DFT (r2SCAN) predicts that GaAl4N2Sb3 (I-4m2) (remark: without LO-TO splitting) has a top optical phonon of 499 cm⁻¹.

MACE-MPA-0 (machine-learned potential) gives BaO3 (Aea2, orthorhombic) (under an applied pressure of 7.5 GPa) (remark: doubtful: it relaxed to a cell whose proportions differ from the given one's by over 8%; without LO-TO splitting) a top optical phonon of 877 cm⁻¹.

DFT (PBEsol) predicts that ScCu3In2O6 (P-3m1, trigonal) (remark: without LO-TO splitting) has a top optical phonon of 728 cm⁻¹.

MACE-MPA-0 (machine-learned potential) gives Al2B3As3Sb2 (Imm2, orthorhombic) (under an applied pressure of 4 GPa) (remark: doubtful: it relaxed to a cell whose proportions differ from the given one's by over 8%; without LO-TO splitting) a top optical phonon of 491 cm⁻¹.

DFT (PBEsol) predicts that BC8 silicon (under an applied pressure of 1.5 GPa) (remark: without LO-TO splitting) has a top optical phonon of 468 cm⁻¹. Experimentally, Si (diamond cubic, Fd-3m) at ambient pressure has a highest zone-centre phonon of 520 cm⁻¹ (single crystal, micro-Raman).

PET-OMAD-S (machine-learned potential) gives Pb4CdTe5 (R-3m) (remark: without LO-TO splitting) a top optical phonon of 122 cm⁻¹.

DFT (PBEsol) predicts that CdAlPSe (R3m, rhombohedral) (constrained to the ZnAlPSe lattice) (remark: without LO-TO splitting) has a top optical phonon of 470 cm⁻¹.

DFT (PBEsol) gives NaLiRaSnSe4 (I-4, tetragonal) (under uniaxial strain of +3.6% in the [001] direction, other dimensions fixed) (remark: without LO-TO splitting) a top optical phonon of 326 cm⁻¹.

DFT (PBEsol) predicts that CeCuGe (P6_3/mmc, hexagonal) ((0001) biaxial strain, ε = +0.8%) (remark: without LO-TO splitting) has a top optical phonon of 229 cm⁻¹.

DFT (PBEsol) gives CaMnS2O8 (C2/m, monoclinic) (constrained to the CaCoS2O8 lattice) (remark: without LO-TO splitting) a top optical phonon of 1222 cm⁻¹.

PET-OMAD-S (machine-learned potential) predicts that Sc3As2 (R-3m) (remark: without LO-TO splitting) has a top optical phonon of 344 cm⁻¹.

DFT (PBEsol) predicts that Mg2CuGaS4 (I-42m, tetragonal) (remark: without LO-TO splitting) has a top optical phonon of 373 cm⁻¹.

DFT (r2SCAN) gives VPdNi2Ge2 (P4mm, tetragonal) (remark: without LO-TO splitting) a top optical phonon of 291 cm⁻¹.

PET-OMat-S (machine-learned potential) predicts that ZrPdGeSi (Pmn2_1, orthorhombic) (remark: without LO-TO splitting) has a top optical phonon of 313 cm⁻¹.

DFT (r2SCAN) predicts that ordered Mg0.25Hg0.375Zn0.375Se (P3m1, trigonal) (remark: without LO-TO splitting) has a top optical phonon of 319 cm⁻¹.

DFT (r2SCAN) gives AuGaSe2 (P4_2/m, tetragonal) ((110) biaxial strain, ε = +1%) (remark: without LO-TO splitting) a top optical phonon of 281 cm⁻¹.

DFT (r2SCAN) predicts that In3AlSbP3 (Pmm2) (on the lattice of In3AlAsP3) (remark: without LO-TO splitting) has a top optical phonon of 429 cm⁻¹.

DFT (r2SCAN) predicts that BaIrCuZn (R3m, rhombohedral) (remark: without LO-TO splitting) has a top optical phonon of 227 cm⁻¹.

PET-MAD-S 1.6 (machine-learned potential) gives zinc-blende MgSe (F-43m) (+1.5% biaxial strain in the (111) plane) (remark: without LO-TO splitting) a top optical phonon of 269 cm⁻¹.

DFT (PBEsol) predicts that Sn5C4Ge (Cm) (remark: without LO-TO splitting) has a top optical phonon of 598 cm⁻¹.

DFT (r2SCAN) predicts that ordered Cd0.625Hg0.125Zn0.25Se (P3m1, trigonal) (remark: without LO-TO splitting) has a top optical phonon of 226 cm⁻¹.

DFT (r2SCAN) gives CdZn6O7 (R3m, rhombohedral) (remark: without LO-TO splitting) a top optical phonon of 588 cm⁻¹.

hybrid DFT (HSE06) predicts that NbW2C2N (Amm2, orthorhombic) (remark: without LO-TO splitting) has a top optical phonon of 673 cm⁻¹.

PET-MAD-S 1.6 (machine-learned potential) predicts that Mg5ZnTe6 (P-31m) (-1% uniaxial strain along [0001]) (remark: without LO-TO splitting) has a top optical phonon of 293 cm⁻¹.

PET-OMAD-S (machine-learned potential) gives CsAgBr2 (R-3m, rhombohedral) (remark: without LO-TO splitting) a top optical phonon of 120 cm⁻¹.

DFT (PBEsol) gives In4PNSb2 (Amm2, orthorhombic) (remark: without LO-TO splitting) a top optical phonon of 418 cm⁻¹.

PET-MAD-S 1.6 (machine-learned potential) predicts that YZrSb (P4/nmm, tetragonal) (remark: without LO-TO splitting) has a top optical phonon of 221 cm⁻¹.

PET-OMat-S (machine-learned potential) gives Ni7Ge (Fm-3m, cubic) ((001) biaxial strain, ε = +3.6%) (remark: without LO-TO splitting) a top optical phonon of 289 cm⁻¹.

N12 gives KTlS (P3m1, trigonal) (remark: without LO-TO splitting) a top optical phonon of 207 cm⁻¹.

DFT (LDA) gives MnAsS4 (C2/m, monoclinic) (remark: without LO-TO splitting) a top optical phonon of 374 cm⁻¹.

DFT (PBEsol) gives WRh3Al4 (Pmmm, orthorhombic) (remark: without LO-TO splitting) a top optical phonon of 413 cm⁻¹.

WC predicts that AlRhPdZn (F-43m, cubic) (remark: without LO-TO splitting) has a top optical phonon of 293 cm⁻¹.